{"formula": "MgIrSn", "sg": "Pnma, no. 62", "xc": "r2SCAN meta-GGA", "bulk elastic modulus [GPa]": 94}
{"formula": "CsCo2S2", "sg": "I4/mmm, no. 139", "xc": "r2SCAN meta-GGA", "unscreened Drude plasma energy [eV]": 1.92, "smallest principal Drude plasma energy ħω_p [eV]": 0.26, "first (lowest) plasmon energy [eV]": 12.97, "threshold photon energy ħω_ib for interband absorption [eV]": 0.62, "solar absorptance of an opaque sample [%]": 74, "T_vis of a 10 nm film [%]": 54}
{"formula": "Sr2CrN3", "sg": "P-1, no. 2", "xc": "r2SCAN shifted to the HSE06 gap", "static index of refraction (electronic only)": 2.50, "high-frequency relative permittivity": 6.26, "refractive index at a wavelength of 589 nm": 2.90, "birefringence in the long-wavelength limit": 0.427, "birefringence at a wavelength of 589 nm": 0.778, "absorption threshold for vertical transitions at α = 1 μm⁻¹ [eV]": 2.08}
{"formula": "SrNi2P4", "sg": "Fddd, no. 70", "xc": "r2SCAN meta-GGA", "ε_2^inter(3 eV)": 12, "ε_2^inter(5 eV)": 7.7}
{"formula": "K4TlCl5", "sg": "I4/m, no. 87", "xc": "r2SCAN+SOC", "valence-band spin splitting Δ_v [meV]": 0.00, "VB spin-splitting coefficient α [eV Å]": 0.00, "conduction band spin-splitting energy [meV]": 0.00, "spin-splitting parameter α of the conduction band [eV Å]": 0.00}
{"formula": "Ba2CdB6O12", "sg": "R-3, no. 148", "xc": "GW (G0W0 from r2SCAN)", "calculated band-gap energy [eV]": 7.37, "experimental value": "band gap = 4.59 eV (powder, UV-vis-NIR diffuse reflectance)"}
{"formula": "Ag6SeSF2", "sg": "P1, no. 1", "xc": "r2SCAN meta-GGA", "electric field gradient (EFG) V_zz at selenium nuclei [×10²¹ V/m²]": 7.51, "EFG asymmetry parameter η at the Se site": 0.80, "electric field gradient (EFG) V_zz at sulfur nuclei [×10²¹ V/m²]": -4.88, "EFG asymmetry parameter η at the S site": 0.79, "modulus of the sulfur nuclear quadrupole coupling e²Qq/h [MHz]": 8.18, "maximum sulfur nuclear quadrupole resonance (NQR) frequency [MHz]": 4.50}
{"formula": "C11H18INO", "sg": "P-1, no. 2", "xc": "r2SCAN+rVV10", "electron occupation of the 2p subshell per carbon atom": 2.9, "occupied C 2p band center relative to the valence band maximum [eV]": -5.23, "electron occupation of the 1s subshell per hydrogen atom": 0.6, "occupied H 1s band center relative to the valence band maximum [eV]": -5.72, "electron occupation of the 2p subshell per oxygen atom": 4.7, "occupied O 2p band center relative to the valence band maximum [eV]": -4.31}
{"formula": "La6CuSb2", "sg": "P-62m, no. 189", "xc": "r2SCAN+rVV10", "N(E_F) including spin-orbit coupling [per eV per atom]": 0.80}
{"formula": "CdHF3", "sg": "P21/c", "xc": "r2SCAN meta-GGA", "average Bader volume of Cd [Å3]": 13.6, "average Bader volume of H [Å3]": 0.8, "average Bader volume of F [Å3]": 13.3}
{"formula": "La4Zn3Bi8", "sg": "I-42m, no. 121", "xc": "r2SCAN+rVV10", "average interband dielectric loss factor ε″ over the 800–2500 nm band": 14}
{"formula": "Rb2SnTe3O12", "sg": "R-3m, no. 166", "xc": "r2SCAN meta-GGA", "formation enthalpy [eV atom⁻¹]": -1.45}